Q: What does vdW-DF3-opt2 give for La3Te2I2 (R-3m)?
A: The exfoliation energy is 14.4 meV/Å².

Q: What does AFQMC on cohesion (with the RPA's size correction) give for TeSeO4 (P21)?
A: The cohesive energy by AFQMC is 3.53 eV per atom and the share of the cohesive energy that comes from correlation is 71 %.

Q: What does HSEsol give for K2BrCl (Fd-3m)?
A: The volume is 32.7 Å³/atom.

Task: estimate the r2SCAN result for Pb3WO6 (Pc).
Answer: formation energy -1.72 eV/atom

Task: estimate the PBE+D3 result for N2S6O4 (P1).
Answer: formation energy -0.24 eV/atom

Measurements on Rb2MnSe2 (Ibam) find a volume of 33.13 Å³/atom (diffraction).
Task: estimate the HSE06 result for Rb2MnSe2 (Ibam).
Answer: volume 33.7 Å³/atom

Experiment gives GeI2 (P-3m1) a formation enthalpy of -92 kJ/mol (298 K).
Task: estimate the r²SCAN+rVV10 result for GeI2 (R-3m).
Answer: formation energy -0.31 eV/atom

Task: estimate the G0W0 from r²SCAN result for cesium aluminum sulfate (P-3).
Answer: least direct gap by G0W0 from r2SCAN 9.65 eV and excess of the least direct gap over the band gap by G0W0 from r2SCAN 0.13 eV

Task: estimate the r²SCAN+rVV10 result for KCaBi (Pnma).
Answer: volume 37.2 Å³/atom

Task: estimate the r2SCAN result for IrSbS (Pca21).
Answer: net magnetic moment 0.00 μB/atom

Task: estimate the r2SCAN result for LiCrMoCl7 (C2).
Answer: formation energy -1.48 eV/atom

Task: estimate the r2SCAN result for BaAlGe (P63/mmc).
Answer: net magnetic moment 0.00 μB/atom